crystal, symmetry, system, method, remark, V/N [Å3/atom], measured
C20H14S2, "P21/c, No. 14", at 1 GPa, HSE06+D3, -, 9.4, "C20H14S2 (P21/c) at ambient pressure: volume = 10.11 Å³/atom (93 K, diffraction)"
HfZr2S3Te3, Cm, at 6 GPa, rev-vdW-DF2, -, 23.0, -
Ag3AuCo3Rh, "P-4m2, No. 115", -, MACE-MPA-0 (machine-learned potential), -, 14.9, -
W3MoO12, Pmmm, -0.8% biaxial strain in the (010) plane, r2SCAN, -, 13.6, -
AlAuMnNi, "Pmmm, No. 47", -, HISS, not the ground state; doubtful: it relaxed to a cell whose proportions differ from the given one's by over 8%, 14.8, -
Ru4Ti3V, "P4/mmm, No. 123", -, PBEsol, -, 13.9, -
ClHfI3, "P63mc, No. 186", -, PET-OMAD-S+D3(BJ) (machine-learned potential), -, 38.6, -
MgSc2S4, R-3m, -, r²SCAN+D3(BJ), -, 23.5, MgSc2S4 (Fd-3m): volume = 21.43 Å³/atom (diffraction)
Nb3Se4, P63/m, -, PET-OMat-S (machine-learned potential), -, 22.4, volume = 21.48 Å³/atom (diffraction)
Hf5Ti3W6, Pm, -, r2SCAN, -, 17.8, -
Ba2Pd2Ag, C2/c, -, HSE06, -, 27.4, -
ordered NaMg0.5Zn0.5F3, "R3, No. 146", -, r2SCAN, -, 11.8, -